Simulation summary

Within HSE, the cesium strontium bismuth oxide CsSr2BiO5 (Immm) is found to have a calculated smallest direct gap of 2.957 eV.
Ca3ZnTaNbO9 (P3m1) was studied in DD-PBE0, where its calculated smallest direct gap equals 5.344 eV.
BaBiBS4 (C2/m) was studied in HSE, where its calculated smallest direct gap equals 3.014 eV. As measured, it has a band gap of 2.34 eV (experimental value quoted from Geng et al.).
Within HSE, Sr2MnGe2OS6 (P-42_1m) (↑↓↑↓ spin stacking of (100) planes) is found to have a calculated smallest direct gap of 3.459 eV and a largest spin moment on one atom of 4.421 μB. Experiment gives Sr2MnGe2OS6 (P-421m) a band gap of 3.2 eV (powder, diffuse reflectance).